PBE+U gives Rb2KFeF6 (space group Fm-3m) a largest spin moment on one atom of 4.328 μB.
PBE0@PBE gives WMo3Te8 (space group Pmm2) (-2% biaxial strain in the (010) plane) a theoretical band gap of 1.71 eV.
DFT-PBEsol gives TiSi3O8 (space group P3) (at 1.5 GPa) (remark: doubtful) a mean electron effective mass of 3.49 m_e.
DFT (LDA) gives hexagonal BN (space group P-6m2, no. 187) (+1% (0001) biaxial strain) an energy relative to the unstrained cell of 5.918 meV/atom and a mean in-plane stress, positive in tension of 10.64 GPa.
DFT-PBEsol gives monoclinic Si4C3Ge (space group Cm, no. 8) a density of states within about 0.2 eV of the Fermi level of 0.147 states/eV per atom.
DFT-PBE gives FeCoB2 (space group P21/m) (+1.6% biaxial strain in the (001) plane) a density of states within about 0.2 eV of the Fermi level of 0.641 states/eV per atom, a spin polarisation near the Fermi level of -72.39 %, a largest spin moment on one atom of 1.095 μB, an energy relative to the unstrained cell of 5.223 meV/atom and a mean in-plane stress, positive in tension of 6.801 GPa.
PET-OMat-S (machine-learned potential) gives cubic PtInAl (space group F-43m, no. 216) (+3.6% (001) biaxial strain) a volume of 20.7 Å³/atom.
DFT-PBEsol predicts that tetragonal CeLaCo2Si2 (space group P4mm, no. 99) (-0.5% (001) biaxial strain) has a net magnetic moment of 0.24 μB/atom.
GFN1-xTB (tight binding) gives GeSi6C7 (space group R3m) (+1% uniaxial strain along [11-20], other dimensions held) (remark: doubtful) a mean electron effective mass of 0.52 m_e.
PET-OMat-S (machine-learned potential) gives tetragonal PtAg2Cu3 (space group P4mm, no. 99) (remark: without LO-TO splitting) a highest zone-center phonon frequency of 226 cm-1.
DFT-PBE predicts that trigonal HfTa2C3 (space group P-3m1, no. 164) has a density of states within about 0.2 eV of the Fermi level of 0.271 states/eV per atom.
SevenNet-l3i5 (machine-learned potential) predicts that NaTaO3 (space group R-3) has a volume of 13.3 Å³/atom. Experimentally, NaTaO3 (Pnma) has a volume of 11.74 Å³/atom (diffraction).